Computed values

In4GaPAs4 [Imm2], -0.8% uniaxial strain along [010]; DFT-r2SCAN; ΔE vs. the undeformed cell: 0.472 meV/atom; uniaxial stress σ (positive in tension): -0.710 GPa
PbPtO4 [I41md], on the lattice of SnPtO4; SevenNet-l3i5 (machine-learned potential); lowest zone-center optical phonon frequency (negative if imaginary): -144.8 cm-1
LaMoN3 [No. 26]; DFT-PBEsol (remark: doubtful); direction-averaged optical dielectric constant: 14.96; n_avg (long-wavelength limit, mean over directions): 3.868
BaGa3Si [No. 107]; DFT-HSE06; bulk modulus K: 57 GPa
VNb5N3 [No. 8]; DFT-PBEsol; bulk modulus K: 275 GPa
HfV2Al4 [No. 139]; DFT-HSE06 (remark: without LO-TO splitting); top zone-centre optical mode: 418 cm-1
TaGa2Al [I4/mmm]; DFT-PBEsol; direction-averaged resistivity scaling figure of merit (ρ_0λ): 39.81 10⁻¹⁶ Ω m²; ρλ perpendicular to the c-axis: 52.50 10⁻¹⁶ Ω m²; (ρλ)_c: 26.84 10⁻¹⁶ Ω m²; isotropic Poisson ratio (VRH): 0.217; aggregate compressional wave velocity V_P: 5.335 km/s; polycrystalline transverse sound velocity: 3.206 km/s
hcp Zn [P63/mmc], started as Cmcm; r2SCAN+D3(BJ); mean atomic volume: 14.0 Å³ per atom; vs experiment: volume 15.21 Å³/atom (diffraction)